Computed values

MnPbCl₆ (R3) by r²SCAN => highest spin moment of any atom 3.035 μ_B
Cu (Fm-3m) by GGA-PBEsol => mean atomic volume 11 Å3/atom [experimental value: volume = 11.49 Å³/atom (180 K, diffraction)]